DFT results

Formula	Symmetry	System	Method	Remark	Result	experimental value
Zn3Se2Te	P3m1	-	PET-OMat-S (machine-learned potential)	-	wavenumber of the lowest-lying optical phonon at the Brillouin zone centre (negative if imaginary) 39.61 cm⁻¹; mean κ_lat (T = 300 K) 8.962 W/(m K); lattice thermal conductivity κ⊥ (normal to c) at 300 K 9.490 W/(m K); κL along the c axis at 300 K 7.906 W/(m K); direction-averaged lattice contribution to the thermal conductivity at 300 K with every element isotopically pure 9.325 W/(m K)	-
Al2NP	R3m	at 10 GPa	SevenNet-l3i5 (machine-learned potential)	-	cell volume per atom 13.6 A^3/atom	-
3R-niobium disulfide	R3m	+1% biaxial strain in the (0001) plane	optB88-vdW	-	density of states within about 0.2 eV of the Fermi energy 1.025 states/eV per atom; avg. Fermi velocity vF 2.036 10⁵ m/s; energy difference ΔE with respect to the unstrained lattice 3.206 meV/atom; mean in-plane stress σ∥ (positive = tensile) 2.243 GPa	-
MgHg2Cl6	C2/m	-	rVV10	without LO-TO splitting	highest Γ-point phonon frequency 272 cm⁻¹	-
KAgZrF6	P312	-	DFT-PBEsol	without LO-TO splitting	highest Γ-point phonon frequency 556 cm⁻¹	-
PtGeSe2Te2	P-1	-	r2SCAN-L	doubtful: it includes the strain energy of another functional's geometry	mixing enthalpy with respect to P21/m PtSeTe and P21/m GeSeTe 19.54 meV/atom	-
Mg2Ta2IBr7	Cm	-	BEEF-vdW	-	cell volume per atom 29.2 A^3/atom	-
NiFe	C2/m	-	hybrid DFT (HSE06)	doubtful: it relaxed to a cell whose proportions differ from the given one's by over 8%	cell volume per atom 11.9 A^3/atom	NiFe (P4/mmm): volume = 11.49 Å³/atom (diffraction)
ZrAuAl	P63/mmc	-3% uniaxial strain along [11-20]	DFT (LDA)	-	density of states within about 0.2 eV of the Fermi energy 0.649 states/eV per atom	-
CsNaMg2As2	P4mm	on the lattice of CsNaMg2P2	TASK	-	calculated band gap Eg 2.76 eV	-
BaYAgSSe2	Cmcm	-	PET-MAD-S 1.6+D3(BJ) (machine-learned potential)	-	cell volume per atom 25.6 A^3/atom	-
CsScSeTe	R3m	-	DFT (r2SCAN)	-	hole conductivity effective mass (directional harmonic mean) 0.370 m_e	-